With GGA-PBE, we obtain for a cadmium-on-gallium substitution (Cd$_{\mathrm{Ga}}$) in gallium trifluoride (GaF$_3$) [R-3c] (1 in 8) a cell length a of 5.130 angstrom, a c-axis lattice parameter of 13.59 angstrom, an average bond length at the dopant site (6 nearest neighbors) of 2.145 angstrom and a relative variation of the volume per atom of 2.954 %.

Calculations on an antimony-on-tungsten substitution (Sb$_{\mathrm{W}}$) (next to 4 S, 2 Te and 2 W) in W$_4$S$_3$Se$_2$Te$_3$ [Pm] (25% Sb) with r2SCAN+rVV10 yield a cell length a of 6.059 angstrom, a b of 3.378 angstrom, a c-axis lattice parameter of 13.90 angstrom, an average bond length at the dopant site (8 nearest neighbors) of 2.833 angstrom and a relative variation of the volume per atom of 2.703 %.

With GGA-PBEsol, we obtain for Sn$_2$CaSrO$_6$ [I-42m] a cell length a of 5.609 angstrom, a c-axis lattice parameter of 8.205 angstrom, a theoretical density of 5.933 g/cm^3, an average nearest-neighbour interatomic distance of 2.145 angstrom and an average distance from Sn to its 6 nearest neighbors of 2.055 angstrom.

Calculations on a copper-on-cadmium substitution (Cu$_{\mathrm{Cd}}$) in Sr2PbO4-type cadmium orthostannate (1 in 8) with r²SCAN yield a cell length a of 5.595 angstrom, a b of 9.957 angstrom, a c-axis lattice parameter of 3.177 angstrom, an average bond length at the dopant site (6 nearest neighbors) of 2.241 angstrom and a relative variation of the volume per atom of -1.289 %.

Calculations on a bismuth-on-selenium substitution (Bi$_{\mathrm{Se}}$) (site 3 of 5) in W$_4$Se$_5$S$_3$ [Cm] (1 in 10) with PBE+D3(BJ) yield a cell length a of 26.26 angstrom, a b of 3.234 angstrom, a c-axis lattice parameter of 5.592 angstrom, an average bond length at the dopant site (3 nearest neighbors) of 2.876 angstrom and a relative variation of the volume per atom of 2.444 %.

Calculations on MoAs [P63/mmc] with GGA-PBEsol yield a cell length a of 3.313 angstrom and a c-axis lattice parameter of 13.34 angstrom.

With GGA-PBEsol, we obtain for a tin-on-hafnium substitution (Sn$_{\mathrm{Hf}}$) (site 2 of 2) in Zr$_2$Hf$_3$N$_5$ [C2/m] (1 in 9) a cell length a of 5.561 angstrom, a b of 3.212 angstrom, a c-axis lattice parameter of 13.27 angstrom, an average bond length at the dopant site (6 nearest neighbors) of 2.287 angstrom and a relative variation of the volume per atom of 1.519 %.

Calculations on Zn substituting for Al (4-fold site) in LaAuAl3 [I4mm] (1 in 15) with GGA-PBEsol yield a cell length a of 4.349 angstrom, a c-axis lattice parameter of 10.78 angstrom, an average bond length at the dopant site (4 nearest neighbors) of 2.603 angstrom and a relative variation of the volume per atom of -0.211 %.

Calculations on a lead-on-aluminum substitution (Pb$_{\mathrm{Al}}$) in AlBN$_2$ [P-4m2] (1 in 8) with r²SCAN yield a cell length a of 2.836 angstrom, a c-axis lattice parameter of 4.210 angstrom, an average bond length at the dopant site (4 nearest neighbors) of 2.149 angstrom and a relative variation of the volume per atom of 4.918 %.

With GGA-PBE, we obtain for a silver-on-copper substitution (Ag$_{\mathrm{Cu}}$) in C15 Cu$_2$Mg (1 in 16) a cell length a of 7.100 angstrom, an average bond length at the dopant site (6 nearest neighbors) of 2.602 angstrom and a relative variation of the volume per atom of 2.233 %.

Calculations on an aluminum-on-zirconium substitution (Al$_{\mathrm{Zr}}$) in cubic BZO (1 in 8) with GGA-PBEsol yield a cell length a of 4.161 angstrom, an average bond length at the dopant site (6 nearest neighbors) of 2.011 angstrom and a relative variation of the volume per atom of -2.087 %.

Calculations on a ruthenium-on-iron substitution (Ru$_{\mathrm{Fe}}$) in filled skutterudite Fe$_4$LaSb$_{12}$ (12.5% Ru) with GGA-PBEsol yield a cell length a of 9.084 angstrom, an average bond length at the dopant site (6 nearest neighbors) of 2.591 angstrom and a relative variation of the volume per atom of 1.001 %.

With GGA-PBEsol, we obtain for In$_6$P$_3$As$_2$Sb [P3m1] a cell length a of 4.266 angstrom and a c-axis lattice parameter of 21.02 angstrom.

With GGA-PBE, we obtain for TiNbTaN$_3$ [P-6m2] a cell length a of 2.968 angstrom and a c-axis lattice parameter of 16.33 angstrom.

Calculations on a phosphorus-on-selenium substitution (P$_{\mathrm{Se}}$) (next to 3 Nb) in WNbS$_2$Se$_2$ [P3m1] (1 in 8) with PBE+D3(BJ) yield a cell length a of 3.281 angstrom, a c-axis lattice parameter of 12.26 angstrom, an average bond length at the dopant site (3 nearest neighbors) of 2.456 angstrom and a relative variation of the volume per atom of -0.924 %.

Calculations on Ti$_2$Zr$_2$C$_3$N [R3m] with r²SCAN yield a cell length a of 3.195 angstrom and a c-axis lattice parameter of 31.10 angstrom.

With GGA-PBEsol, we obtain for a vanadium-on-tungsten substitution in MoWO$_6$ [Cmcm] (1 in 4) a cell length a of 7.502 angstrom, a b of 7.906 angstrom, a c-axis lattice parameter of 7.463 angstrom, an average bond length at the dopant site (5 nearest neighbors) of 1.828 angstrom and a relative variation of the volume per atom of -0.783 %.

With GGA-PBE, we obtain for GaAlAs$_2$ [P4/mmm] a cell length a of 3.788 angstrom, a c-axis lattice parameter of 5.355 angstrom, a theoretical density of 5.329 g/cm^3, an average nearest-neighbour interatomic distance of 2.677 angstrom and a separation of the closest pair of atoms of 2.677 angstrom.

Calculations on a copper-on-chromium substitution (Cu$_{\mathrm{Cr}}$) in CrTiP [P-62m] (1 in 9) with r²SCAN yield a cell length a of 6.347 angstrom, a c-axis lattice parameter of 3.283 angstrom, an average bond length at the dopant site (12 nearest neighbors) of 2.643 angstrom and a relative variation of the volume per atom of 0.544 %.

Calculations on a chlorine-on-oxygen substitution (Cl$_{\mathrm{O}}$) (next to 1 Hf and 1 Ta) in TaHfBa$_2$O$_6$ [P4/mmm] (1 in 18) with GGA-PBE yield a cell length a of 4.160 angstrom, a c-axis lattice parameter of 8.653 angstrom, an average bond length at the dopant site (2 nearest neighbors) of 2.372 angstrom and a relative variation of the volume per atom of 3.765 %.

Calculations on a selenium-on-antimony substitution (Se$_{\mathrm{Sb}}$) (next to 3 Ga and 1 In) in GaInSb$_2$ [P3m1] (12.5% Se) with GGA-PBEsol yield a cell length a of 4.469 angstrom, a c-axis lattice parameter of 7.254 angstrom, an average bond length at the dopant site (4 nearest neighbors) of 2.687 angstrom and a relative variation of the volume per atom of -0.691 %.

As measured, Ni2YSi2 (I4/mmm) has a = 3.963, c = 9.544 Å (powder X-ray diffraction). With GGA-PBEsol, we obtain for Ni$_2$YSi$_2$ [I4/mmm] a cell length a of 3.925 angstrom and a c-axis lattice parameter of 9.449 angstrom.

With LDA, we obtain for a zinc-on-gallium substitution (Zn$_{\mathrm{Ga}}$) (site 1 of 3) in Al$_5$Ga$_3$N$_8$ [Cm] (1 in 6) a cell length a of 20.95 angstrom, a b of 3.113 angstrom, a c-axis lattice parameter of 5.389 angstrom, an average bond length at the dopant site (4 nearest neighbors) of 1.979 angstrom and a relative variation of the volume per atom of 0.285 %.

Calculations on Cr substituting for Hf in WHfS2Se2 [P3m1] (1 in 4) with rev-vdW-DF2 yield a cell length a of 3.354 angstrom, a c-axis lattice parameter of 12.60 angstrom, an average bond length at the dopant site (6 nearest neighbors) of 2.455 angstrom and a relative variation of the volume per atom of -3.013 %.

With GGA-PBEsol, we obtain for Zr substituting for Ta in ferroelectric LiTaO3 [R3c] (1 in 8) a cell length a of 5.159 angstrom, a c-axis lattice parameter of 13.87 angstrom, an average bond length at the dopant site (6 nearest neighbors) of 2.078 angstrom and a relative variation of the volume per atom of 1.228 %.

Calculations on LuLa$_3$O$_6$ [Cm] with GGA-PBE yield a cell length a of 13.68 angstrom, a b of 3.938 angstrom, a c-axis lattice parameter of 6.552 angstrom, a theoretical density of 7.225 g/cm^3, an average nearest-neighbour interatomic distance of 2.301 angstrom and an angle β between the conventional lattice vectors a and c of 116.4 deg.

Calculations on Mo$_2$Ta$_2$CN [I-4m2] with GGA-PBEsol yield a cell length a of 4.334 angstrom and a c-axis lattice parameter of 8.023 angstrom.

With r²SCAN, we obtain for CrTiB$_4$ [P6/mmm] a cell length a of 3.022 angstrom and a c-axis lattice parameter of 6.222 angstrom.

When FeLaSi (P4/nmm) is measured, a = 4.062, c = 7.179 Å (PbFCl type). With GGA-PBEsol, we obtain for FeLaSi [P4/nmm] a cell length a of 4.046 angstrom, a c-axis lattice parameter of 7.022 angstrom, a theoretical density of 6.438 g/cm^3, an average nearest-neighbour interatomic distance of 2.530 angstrom and a separation of the closest pair of atoms of 2.303 angstrom.

Calculations on GeSi3C3Sn [P3m1] with GGA-PBEsol yield a cell length a of 3.364 angstrom and a c-axis lattice parameter of 11.41 angstrom.

Calculations on Mo$_2$NbTaO$_{11}$ [R3m] with PBE+D3(BJ) yield a cell length a of 5.674 angstrom, a c-axis lattice parameter of 25.25 angstrom, a theoretical density of 4.541 g/cm^3, an average nearest-neighbour interatomic distance of 1.812 angstrom and a mean interlayer distance of 8.417 angstrom.

With GGA-PBE, we obtain for FeKSe$_2$ [C2/c] (remark: not the ground state) a cell length a of 7.337 angstrom, a b of 11.69 angstrom, a c-axis lattice parameter of 5.600 angstrom, a theoretical density of 3.784 g/cm^3, an average nearest-neighbour interatomic distance of 2.618 angstrom and an angle β between the conventional lattice vectors a and c of 112.5 deg.